DFT results

crystal; symmetry; case; method; remark; result; observed
MgZn5S5Se; P3m1; neutral Zn vacancy (site 5 of 5), 36-atom cell; BEEF-vdW; doubtful: the moment doesn't fit the electron count, so bands are partly filled on this k-mesh; "M_tot per cell 1.5 μ_B; largest local spin magnetic moment μ_spin 0.204 μ_B"; -
chalcopyrite silver indium telluride; -; substitutional Re impurity at the Ag site, 1 in 10; r²SCAN; -; "lattice constant a 6.499 Å; unit-cell parameter c 12.90 Å; average of the 4 shortest interatomic distances from the doping site 2.585 Å; relative change in volume per atom -0.110 %"; -
TiTa2Nb3C3; R3, #146; -; r²SCAN; -; "lattice constant a 5.384 Å; unit-cell parameter c 14.87 Å"; -
Sr3PdSn3Bi2; -; (10-10) film, about 14 Å thick (on the ordered crystal's own axes), with Eu for the outermost Sr; GGA-PBEsol; -; "average nearest-neighbor distance 3.003 Å; thickness d from the bottommost to the topmost atom 12.10 Å; distance from a substituent to the closest unsubstituted atom of the slab 2.981 Å"; -
Cs2NbOCl5; I4mm, #107; substitutional Se impurity at the Cl site (site 1 of 2), 1 in 20; HSE; -; ΔE_sub 2.99 eV; -
silver indium sulfide; Pmn21, #31; -; PET-OMat-S (machine-learned potential); -; volume per atom 25.7 Å³/atom; AgInS2 (R-3m): volume 19.76 Å³/atom (diffraction)
MgNbCo2; -; slab model of the (110) surface, about 9 Å thick, with Ni for the outermost Co; r²SCAN; -; "density of electronic states g(E) within roughly 0.2 eV on either side of the Fermi level 0.516 states/eV per atom; spin polarization P close to the Fermi level 20.16 %; largest local spin magnetic moment μ_spin 1.094 μ_B"; -
TiNiCu2; -; slab model of the (001) surface, about 10 Å thick ({001} on the underlying tetragonal axes); vdW-DF-cx; -; work function φ 4.46 eV; -
La4AgIn; P4/mmm, #123; -; r²SCAN; -; E_f -0.27 eV per atom; -
antiperovskite Ca3SnO; Pm-3m, #221; -; r²SCAN; -; volume per atom 22.5 Å³/atom; volume 22.59 Å³/atom (diffraction)
LaTaGe; P4/nmm; (100) surface, 6.1 Å film; r²SCAN; -; density of electronic states g(E) within roughly 0.2 eV on either side of the Fermi level 1.082 states/eV per atom; -
Pd2AgSe4; Fd-3m, #227; -; HSE03; -; density of electronic states g(E) within roughly 0.4 eV on either side of the Fermi level 0.449 states/eV per atom; -
FeCu2Al4; I4/mmm, #139; (101) facet, 7.6 Å film; r²SCAN; -; computed energy band gap 0.00 eV; -
Mo4S7Te; P3m1; neutral S vacancy (site 1 of 7), 36-atom cell; MN12-SX; -; "computed largest energy gap near the Fermi level 0.353 eV; computed E_LUMO − E_HOMO 0.353 eV"; -
RhNiCuZn; F-43m, #216; (110) facet, 8.2 Å film; HSE; -; magnetic moment per atom 0.25 Bohr magnetons per atom; -
Mn3CoSi; P213, #198; -; r²SCAN; "doubtful; without LO-TO splitting"; highest Γ-point phonon frequency 339 cm⁻¹; -